[MS0] V3Te4Se2 (P3m1): net spin moment = 0.34 μB/atom
[LDA] La2CrRu3P4 (P-4m2): net spin moment = 0.25 μB/atom
[r²SCAN] CrB-type MnB, -1.6% isotropic strain within the (010) plane: net spin moment = 0.99 μB/atom; vs observed: unstrained MnB (Cmcm): saturation moment per atom 0.77 μB (10 K, vibrating-sample magnetometry)
[LDA] KMoOsO6 (P312), in the KCrOsO6 lattice: net spin moment = 0.26 μB/atom
[N12] Mn3Sn2 (Pnma): net spin moment = 1.25 μB/atom
[HSE06] LaCr2AlO6 (R3) (remark: not the ground state): net spin moment = 0.60 μB/atom
[LDA] ScInGaNiO6 (R3): net spin moment = 0.10 μB/atom
[r²SCAN] NiZrGeAs (P4/nmm), under +0.75% shear between [110] and [001]: net spin moment = 0.09 μB/atom
[GGA-PBEsol] Sr2UNiO6 (Fm-3m): net spin moment = 0.20 μB/atom
[LDA] Mg5MnPt6 (Immm) (remark: not the ground state): net spin moment = 0.36 μB/atom
[HISS] InFeGaF6 (C2): net spin moment = 0.44 μB/atom
[r²SCAN] RuCl2F6 (R-3): net spin moment = 0.22 μB/atom